Computed values

Crystal  Symmetry  Case  Functional  Remark  Result  experimental value
Co10CuPd  P-6m2  -  DFT (PBEsol)  -  cell length a 2.500 Å; c 24.15 Å; crystal density 9.649 g/cm³; mean nearest-neighbour distance 2.429 Å  -
C2H8CdI2N4S2  P21/c  -  HSE06+D3  -  cell length a 10.55 Å; lattice parameter b 7.593 Å; c 15.19 Å; crystal density 2.829 g/cm³; mean nearest-neighbour distance 1.385 Å; cell angle beta (conventional cell) 91.17 deg  a = 10.481, b = 7.64, c = 15.133 Å (single crystal, 293 K, single-crystal X-ray diffraction, on the paper's own axes)
C2Cl4N3P  Cmcm  -  HSE06+D3  -  cell length a 7.286 Å; lattice parameter b 12.87 Å; c 8.765 Å; crystal density 1.930 g/cm³; mean nearest-neighbour distance 1.553 Å; distance from chlorine to the closest atom in its first coordination shell 1.721 Å  -
B2PN  Amm2  -  r2SCAN+rVV10  -  cell length a 2.828 Å; lattice parameter b 6.963 Å; c 5.029 Å; crystal density 2.234 g/cm³; mean nearest-neighbour distance 1.556 Å  -
Ca4FeNi2C5  C2/m  -3% (001) biaxial strain  DFT (PBEsol)  not the ground state  cell length a 10.65 Å; lattice parameter b 3.622 Å; c 9.965 Å; crystal density 3.649 g/cm³; mean nearest-neighbour distance 1.870 Å; distance from calcium to the closest atom in its first coordination shell 2.498 Å  -
SnGe2SiO8  Cmmm  uniaxially strained by +1.6% along [010]  r2SCAN meta-GGA  -  cell length a 6.229 Å; lattice parameter b 6.438 Å; c 5.820 Å; crystal density 5.978 g/cm³; mean nearest-neighbour distance 1.858 Å; distance from germanium to the closest atom in its first coordination shell 1.902 Å  -
FePtPdNi  I-4m2  -  DFT (PBEsol)  -  cell length a 3.795 Å; c 7.220 Å; crystal density 13.28 g/cm³; mean nearest-neighbour distance 2.619 Å  -
lanthanum orthotantalate (LaTaO4)  I41/a  at 20 GPa  r2SCAN meta-GGA  -  cell length a 5.236 Å; c 10.79 Å; crystal density 8.616 g/cm³; mean nearest-neighbour distance 1.955 Å; distance from lanthanum to the closest atom in its first coordination shell 2.389 Å; longest La bond length in the first coordination shell 2.396 Å  -